First-principles data

PET-OMat-S (machine-learned potential) predicts that Cu6AlBi in Pmm2 has a min. optical phonon freq. at Γ (imag. as negative) of 63.72 cm-1.
GW (G₀W₀@PBE) predicts that NaLi5P2 in P3m1 (-2% biaxial strain parallel to (0001)) has a calculated direct gap E_g,dir of 2.330 eV.
DFT-PBEsol gives tetragonal SiS2 in I-42d (-1.5% uniaxial strain along [100]) (remark: without LO-TO splitting) a highest phonon wavenumber at q = 0 (without LO–TO splitting) of 542 cm-1. When unstrained SiS2 (bulk chain structure of edge-sharing tetrahedra, Ibam) is measured, the highest zone-centre phonon is 630 cm⁻¹ (Raman).
GFN1-xTB (tight binding) predicts that SiGe in R-3m has an elastic modulus C44 of 35.96 GPa.
SevenNet-l3i5 (machine-learned potential) predicts that GeHfO4 in Cmmm has an atomic volume of 11 Å3/atom. In the lab, GeHfO4 (I41/a) shows a volume of 10.34 Å³/atom (diffraction).
DFT (LDA) gives CuCr2O4 in Fd-3m (remark: doubtful: it includes the strain energy of another functional's geometry) an enthalpy of formation of -1.9 eV/atom. When CuCr2O4 (tetragonal, I41/amd) is measured, the formation enthalpy is -1293.3 kJ/mol, or -1.9149 eV/atom (298 K).
RPBE predicts that AgCrO2 in P2/m has a net magnetization of 0.0 μB per atom.
WC predicts that Nb2TiN3 in P2/m has a density of states within about 0.4 eV of the Fermi energy of 0.476 states/eV per atom.
PBEsol+D3(BJ) gives Mg6ZnSe7 in R-3m (remark: doubtful: it includes the strain energy of another functional's geometry) an enthalpy of formation of -1.1 eV/atom.
DFT-PBEsol gives LaBiAl2O6 in P4_2/mcm (at a pressure of 16 GPa) an atomic volume of 10 Å3/atom.
DFT (LDA) predicts that GdPt2 in Fd-3m has a net magnetization of 0.0 μB per atom. Measurements on it find a net moment of 2.33 μB/atom (roughly, by magnetic measurements).
HSE06@PBE gives KH2PO3S in Cm a calculated electronic band gap of 6.0 eV.